Simulation summary

Compound; Symmetry; System; Theory; Remark; Result; experiment
NbWMo; C2/m; at 4 GPa; r2SCAN meta-GGA; -; "cell parameter a 9.556 angstrom; length of lattice vector b 4.501 angstrom; c-axis lattice parameter 5.534 angstrom; ρ_calc 12.74 g/cc; mean nearest-neighbour (NN) spacing 2.743 angstrom; shortest center-to-vertex distance in the Mo coordination polyhedron 2.733 angstrom"; -
Ca₂HgO₃; Immm; -; r2SCAN+D3(BJ); doubtful; harmonic mean of the directional hole effective masses 1.067 m₀; -
ordered Ba₀.₅Ca₀.₅TiO₃; Pmm2; -1.2% biaxial strain in the (100) plane; r2SCAN meta-GGA; -; "elastic strain energy 2.665 meV/atom; mean biaxial stress (tension positive) -2.995 GPa"; -
Cu2CrSe4; Aem2; -; SevenNet-0 (machine-learned potential); doubtful: it includes the strain energy of another functional's geometry; formation enthalpy -0.2 eV atom⁻¹; -
LaY₃Si₄; Pm; Amm2 order with 39% unlike pairs; PET-OMAD-S (machine-learned potential); -; V/N 22 A^3/atom; -
BaLi₂Si; P6₃/mmc; -; vdW-DF3-opt2; doubtful: it includes the strain energy of another functional's geometry; formation enthalpy -0.3 eV atom⁻¹; -
CaC₂-II; C2/c; -; GGA-PBEsol; -; V/N 16 A^3/atom; CaC2 (P-1): volume = 16.32 Å³/atom (diffraction)
CsMoBr₆; R3̄m; -; HSE06 hybrid DFT; -; highest spin magnetic moment among all atomic sites 0.907 μB; -
SrPtSn3; I4mm; -; r2SCAN meta-GGA; -; formation enthalpy -0.7 eV atom⁻¹; -
LuSe₂; Pmmn; -1.5% uniaxial strain along [100]; HSE06 hybrid DFT; -; near-Fermi-level density of states (DOS, window half-width ≈ 0.4 eV) 0.109 states/eV per atom; -
Ba₃GeAlSn₂; Imm2; -; HSE06 hybrid DFT; -; theoretical energy gap 0.0 eV; -
ordered Hf₀.₅Zr₀.₅TiAs; I4mm; -; r2SCAN meta-GGA; -; near-Fermi-level density of states (DOS, window half-width ≈ 0.4 eV) 0.536 states/eV per atom; -
B₃AlSb₃As; Pmm2; -; PET-OMat-S (machine-learned potential); -; Debye temperature Θ_D from the average sound velocity 398.1 K; -
TaRuCoAl; Pmmm; -; AM05; -; formation enthalpy -0.5 eV atom⁻¹; -
NbCo₄Pt; F4̄3m; -; DFT-LDA; -; "C44 119.5 GPa; highest spin magnetic moment among all atomic sites 0.922 μB; magneto-crystalline anisotropy energy per atom (positive values indicate an easy axis) 0.000 meV/atom; K_MCA (> 0 for an easy axis) 0.000 MJ/m³; atomic orbital magnetic moment (most magnetic element) 0.039 μB; Poisson's ratio (Hill) 0.308"; -
Ni₃AgCu₂Sb₂; R3m; -; r2SCAN meta-GGA; -; V/N 14 A^3/atom; -
C₅H₅F₃GaN; P2₁/c; -; rVV10; -; mean radius of the first coordination shell around the fluorine site 1.808 angstrom; -
C₃H₉ClSi; P2₁/m; -; HSE06+BSE; -; "lowest direct exciton binding energy 1.574 eV; lowest dipole-allowed exciton energy 5.675 eV; refractive index n at 589 nm with electron-hole interaction 1.683"; -
FeCoIn; P3m1; -; SOGGA11; -; net magnetization 1.0 μB per atom; -
PbTa2O2F8; P-1; -; rev-vdW-DF2; doubtful; harmonic mean of the directional hole effective masses 2.464 m₀; -
LaNiRuAl₂; P4/nmm; -; r2SCAN meta-GGA; -; near-Fermi-level density of states (DOS, window half-width ≈ 0.2 eV) 0.700 states/eV per atom; -
H₂CdF₄; C2/m; -; r2SCAN-L; -; electron band mass 0.51 m₀; -
ordered Mg₀.₄Zn₀.₆S₀.₄Se₀.₆; Imm2; -; HSE06 hybrid DFT; -; V/N 23 A^3/atom; -
Ti6RuPd; Pm-3; -; r2SCAN meta-GGA; -; formation enthalpy -0.3 eV atom⁻¹; -
LiSr₂AuO₄; P4/mmm; -; DFT-LDA; -; theoretical E_g^dir 1.335 eV; -
wurtzite-stannite Cu₂HgGeS₄; -; at 4 GPa; HSE06 hybrid DFT; -; theoretical E_g^dir 1.449 eV; Cu2HgGeS4 (high-temperature orthorhombic, Pmn21) at ambient pressure: band gap = 1.6 eV
FePt₃Mg₂; P4/mmm; -; DFT-LDA; -; theoretical energy gap 0.0 eV; -
MnB₂; P6/mmm; -; GW (G0W0 from PBE); not the ground state; "near-Fermi-level density of states (DOS, window half-width ≈ 0.2 eV) 0.347 states/eV per atom; spin polarisation of the electronic states near the Fermi level -8.03 %"; -
LaLuNi₄Ga₂; P6̄m2; -; GGA-PBEsol; -; bulk modulus 100 GPa; -
NiB₄; R3̄m; -; GGA-PBEsol; -; V/N 7 A^3/atom; -
Pb₂SiC; R3m; at 1.5 GPa; HISS; -; near-Fermi-level density of states (DOS, window half-width ≈ 0.2 eV) 0.218 states/eV per atom; -
TiPdAl; P6₃/mmc; -; SG4; -; V/N 15 A^3/atom; -